When HfZrIrCo [F-43m] is calculated with MACE-MPA-0 (machine-learned potential) (remark: not the ground state), the vL (polycrystal) is 4.178 km/s, the shear sound speed (polycrystalline) is 1.793 km/s and the Debye temperature ΘD from the average sound velocity is 233.9 K.
When Y3In2N5 [Immm] is calculated with optB88-vdW, the computed direct gap Eg,dir is 0.866 eV.
When PtLi7 [Fm-3m] ((001) biaxial strain, ε = +1%) is calculated with PBEsol, the mean atomic volume is 15.2 Å³ per atom.
We ran vdW-DF-C09 on In4GaP5 [I-4] and found that its hole effective mass (harmonic mean over directions) is 0.129 m0.
When CuO2F [C2221] (in the AuO2F lattice) is calculated with HSEsol, the computed direct gap Eg,dir is 1.515 eV.
We ran HSE06 on Cu3VSSe3 [R3m] and found that its elastic tensor component C33 is 56.69 GPa, its elastic tensor component C44 is 24.62 GPa, its Poisson's ratio νH in the Hill approximation is 0.248, its vL (polycrystal) is 3.607 km/s, its shear sound speed (polycrystalline) is 2.089 km/s and its Debye temperature ΘD from the average sound velocity is 246.1 K.
When Sr3C [Cmme] is calculated with PBEsol, the computed electronic band gap is 0.00 eV.
We ran OFR2 on NbPtS2Se2 [Pm] (P = 1 GPa) and found that its DOS near EF (about ±0.2 eV) is 0.512 states/eV per atom.
When Rh2CoPtAl4 [R-3m] ((0001) biaxial strain, ε = +1%) is calculated with HSE06 (remark: doubtful), the mean atomic volume is 13.4 Å³ per atom.
We ran MACE-MPA-0+D3(BJ) (machine-learned potential) on HfTiSnS6 [R3] (remark: doubtful: it relaxed to a cell whose proportions differ from the given one's by over 8%) and found that its mean atomic volume is 20.8 Å³ per atom.
We ran PBEsol on TiFeIr6 [P-6m2] (remark: not the ground state) and found that its mean atomic volume is 13.7 Å³ per atom.
We ran PBEsol on AgSnGe2Te4 [P2/m] and found that its computed electronic band gap is 0.00 eV.
We ran WC on TiC [P63/mmc] (P = 4 GPa) and found that its DOS near EF (about ±0.2 eV) is 0.256 states/eV per atom and its mean Fermi velocity ⟨vF⟩ is 4.347 10⁵ m/s.
We ran r2SCAN-L on MgHfPd2 [Fm-3m] and found that its mean atomic volume is 17.1 Å³ per atom.
When C6H8O2 [C2/c] (at 4 GPa) is calculated with r2SCAN+D3(BJ), the computed electronic band gap is 2.45 eV.
When Pb3CdSnTe5 [R-3m] (R3m ordering, 14% unlike pairs) is calculated with r2SCAN, the mass density is 7.519 g/cm^3, the average nearest-neighbor distance ⟨dNN⟩ is 3.187 Å, the unit-cell edge length a is 4.538 Å and the c-axis lattice parameter is 110.8 Å.
When Cu5PtNi2 [I4/mmm] is calculated with SevenNet-l3i5 (machine-learned potential), the bulk modulus B0 is 170 GPa.
When AlSbSe [P21/m] (in the AlAsSe lattice) is calculated with r2SCAN+D3(BJ), the G_VRH is 12.41 GPa, the Hill-averaged Young's modulus is 33.16 GPa and the Poisson's ratio νH in the Hill approximation is 0.336.
We ran PBEsol+SOC on U2Ni3Al [P63/mmc] (+2.4% [11-20] uniaxial strain) (remark: doubtful) and found that its DOS near EF (about ±0.4 eV) is 1.875 states/eV per atom, its maximum local spin moment is 0.678 Bohr magnetons and its max. abs. orbital moment on a single atom is 0.512 Bohr magnetons.
When Hf6Zn7 [R-3m] is calculated with HSE06, the ΔHf is -0.18 eV atom⁻¹.
We ran BEEF-vdW on FeSn [C2/m] (FM ordering) and found that its DOS near EF (about ±0.4 eV) is 0.762 states/eV per atom, its near-EF spin polarization is -40.05 % and its maximum local spin moment is 2.091 Bohr magnetons. When FeSn (hexagonal kagome (CoSn type), P6/mmm) is measured, the ordered moment is 1.85 μB (for Fe, 100 K).
We ran HSE06 on BeCdGe2As4 [I-42m] (in the BeZnGe2As4 lattice) and found that its computed electronic band gap is 0.37 eV.
We ran r2SCAN on TiV3Rh12 [Im-3m] and found that its mass density is 10.95 g/cm^3, its average nearest-neighbor distance ⟨dNN⟩ is 2.664 Å, its unit-cell edge length a is 7.580 Å and its avg. NN distance at the Ti site (12 neighbors) is 2.699 Å.
When NdCu2BiO2Se2 [P4mm] is calculated with PBEsol+U (remark: doubtful), the hole effective mass (harmonic mean over directions) is 1.282 m0.
When ScVNO [P4/mmm] (in the LuVNO lattice) is calculated with HSE06, the maximum local spin moment is 2.517 Bohr magnetons.
We ran HSE12 on Ca2OsBiO6 [R-3] (remark: doubtful: the result may have an error that comes from the set-up or the analysis) and found that its median optical transition energy is 7.335 eV.
We ran SCAN+rVV10 on L12 Fe3Ge (+2% axial strain along [001] at fixed cross-section) and found that its net magnetic moment μ is 1.95 Bohr magnetons per atom. In experiments on unstrained Fe3Ge (cubic, Pm-3m), the saturation moment per atom is 1.65 μB.
We ran PBEsol on Na2O [I41/amd] and found that its ΔHf is -1.02 eV atom⁻¹. Measurements on Na2O (Fm-3m) find a formation enthalpy of -415.9 kJ/mol (298 K).
When Hg3Mn3Se2Te4 [P3m1] is calculated with PBEsol, the mass density is 6.481 g/cm^3, the average nearest-neighbor distance ⟨dNN⟩ is 2.660 Å, the unit-cell edge length a is 4.434 Å, the c-axis lattice parameter is 21.59 Å and the avg. NN distance at the Hg site (4 neighbors) is 2.735 Å.
When scotlandite (PbSO3) is calculated with HSE06@PBE, the computed direct gap Eg,dir is 4.362 eV.
We ran B1WC on BiSbS4 [P1] (P1 ordering, 60% unlike pairs) (remark: doubtful: it includes the strain energy of another functional's geometry) and found that its relative energy vs. Cm ordering is 1.850 meV/atom.
We ran WC on RbBiV2O6 [I-42m] and found that its DOS near EF (about ±0.2 eV) is 0.425 states/eV per atom, its near-EF spin polarization is 5.72 % and its maximum local spin moment is 0.287 Bohr magnetons.